BeZnS2 [Pna21], neutral Zn vacancy, 32-atom cell
functional: HSE06
calculated widest gap near the Fermi level: 4.163 eV
calculated gap between filled and empty levels: 0.000 eV
net spin moment of the cell: 2 μB
largest spin moment on one atom: 0.272 μB

Sr2SnO4 [Cmce], Ti substituting for Sn, 1 in 4
functional: HISS
calculated widest gap near the Fermi level: 5.977 eV
calculated gap between filled and empty levels: 5.977 eV
lab value: undoped Sr2SnO4 (Cmce): optical gap 4.6 eV (roughly, at an unstated temperature, by optical absorption)

La3BiO6 [R-3], Sr substituting for La, 1 in 12
functional: DD-RSH-CAM
calculated widest gap near the Fermi level: 2.259 eV
calculated gap between filled and empty levels: 2.159 eV
net spin moment of the cell: 1 μB
largest spin moment on one atom: 0.163 μB

La₂CaSe₄ [P2/m, monoclinic], Hᵢ×, cell size N_atoms = 28
functional: GGA-PBEsol
calculated widest gap near the Fermi level: 1.269 eV
calculated gap between filled and empty levels: 0.000 eV